| Formula | Symmetry | Method | Bulk modulus [GPa] | experimental value |
|---|---|---|---|---|
| CoTeO4 | P21/c | r2SCAN+U | 160 | - |
| barium bismuth iron oxide Ba2BiFeO6 | Fm-3m | r2SCAN+U | 141 | - |
| iron gallium rhodium oxide FeGaRh2O6 | R3 | r2SCAN+U | 238 | - |
| ordered BeIn0.75Al0.25BS4 | P-4 | DFT-r2SCAN | 72 | - |
| Ge3N4 | P-43m | DFT-r2SCAN | 174 | Ge3N4 (Fd-3m): bulk modulus = 254 GPa (room-temperature compression curve) |
| iron aluminum vanadium oxide Fe2AlVO6 | Pna21 | r2SCAN+U | 194 | - |
| GaGe2Sb | R3m | DFT-r2SCAN | 59 | - |
| paramelaconite (Cu4O3) | - | r2SCAN+U | 137 | - |
| Al2SiO5 | Cc | DFT-r2SCAN | 253 | Al2SiO5 (phase not stated): bulk modulus = 156 GPa |
| FeCoRu2As8 | P2/m | DFT-r2SCAN | 149 | - |
| Be2As2O7 | P-1 | DFT-r2SCAN | 194 | - |
| Al3CrO6 | R32 | r2SCAN+U | 250 | - |